DFT results

[GGA-PBEsol] ZrClF [P6_3/mmc]: density of states within about 0.2 eV of the Fermi level = 1.004 states/eV per atom
[HSE06@PBE] PbIn2ZrO6 [R32], pressurized to 1.5 GPa: theoretical smallest direct gap = 3.494 eV
[GGA-PBEsol] AgSe3 [P4/mmm]: density of states within about 0.2 eV of the Fermi level = 0.429 states/eV per atom, mean Fermi velocity = 10.89 10⁵ m/s
[PET-OMat-S (machine-learned potential)] VZrRuN3 [P-6]: shear modulus (Hill average) = 73.36 GPa, Young's modulus (Hill average) = 199.3 GPa, elastic constant C11 = 306.3 GPa, elastic constant C12 = 194.2 GPa, elastic constant C13 = 169.6 GPa, elastic constant C33 = 447.1 GPa
[GGA-PBEsol] Ba2HfZrO6 [Fm-3m]: volume = 15 Å³ per atom
[GGA-PBEsol] ScAg4 [I4/m]: volume = 17 Å³ per atom [experiment: volume 17.58 Å³/atom (diffraction)]
[WC] Ta2Nb2Si3Ge [Pm]: theoretical band gap = 0.0 eV
[r²SCAN] Co4GeSi3 [R3], ε_[11-20] = -1%, uniaxial: energy relative to the unstrained cell = 1.072 meV/atom, uniaxial stress, positive in tension = -3.164 GPa
[GGA-PBE] Zn3CdS2Te2 [P4/mmm]: density = 5.925 g/cm³, mean distance to the nearest neighbour = 2.683 Å, lattice constant a = 4.014 Å, lattice constant c = 10.92 Å, mean distance from the Zn site to its 6 nearest neighbours = 2.788 Å
[GGA-PBE] NaCaAlAs2 [Pmmm]: density = 2.723 g/cm³, mean distance to the nearest neighbour = 2.783 Å, lattice constant a = 4.415 Å, lattice constant b = 5.089 Å, lattice constant c = 6.511 Å, mean distance from the Na site to its 4 nearest neighbours = 2.827 Å
[PET-MAD-S 1.6 (machine-learned potential)] AlLi [P-6m2]: volume = 16 Å³ per atom
[LDA] GeSe2 [I-42d] (remark: doubtful: it relaxed to a cell whose proportions differ from the given one's by over 8%): volume = 25 Å³ per atom
[GFN1-xTB (tight binding)] Ge3SiC2 [P3m1]: density of states within about 0.2 eV of the Fermi level = 0.405 states/eV per atom, shear modulus (Hill average) = 15.05 GPa, Young's modulus (Hill average) = 41.22 GPa, elastic constant C11 = 159.8 GPa, elastic constant C12 = 74.25 GPa, elastic constant C13 = 12.80 GPa
[MACE-MPA-0 (machine-learned potential)] Nb3Co3Ge2Si [P-6]: energy of formation = -0.5 eV per atom
[revTPSS] Ir5Sn7 [I4mm], +3% strain along [001], no Poisson relaxation (remark: doubtful): density of states within about 0.4 eV of the Fermi level = 0.373 states/eV per atom
[GGA-PBE] PtNi3SiGe3 [Pm], under +1.5% shear between [100] and [010]: density of states within about 0.2 eV of the Fermi level = 0.353 states/eV per atom, energy relative to the unstrained cell = 0.929 meV/atom, shear stress = 1.403 GPa